First-principles data

1. MoW2N3 (space group No. 187): r2SCAN atomic volume 10.2 A^3/atom
2. ReNa4N2S (space group No. 123): PBEsol atomic volume 16.6 A^3/atom
3. InSb (space group No. 123), at 1.5 GPa: r2SCAN atomic volume 28.0 A^3/atom; vs experimental value: InSb (F-43m) at ambient pressure: volume 33.85 Å³/atom (diffraction)
4. ZrGe (space group No. 63): PET-OMat-S (machine-learned potential) atomic volume 21.6 A^3/atom
5. Ge2SnTiO6 (space group No. 38): SevenNet-l3i5 (machine-learned potential) atomic volume 13.5 A^3/atom
6. Nb2HfCN2 (space group No. 156), (0001)-plane biaxial strain: +1.5%: SevenNet-0 (machine-learned potential) atomic volume 11.6 A^3/atom
7. AgK2Cl3 (space group No. 164): PET-MAD-S 1.6 (machine-learned potential) atomic volume 27.2 A^3/atom
8. HfNiSi (space group F-43m), -2.25% biaxial strain in the (001) plane: PET-OMat-S (machine-learned potential) atomic volume 15.5 A^3/atom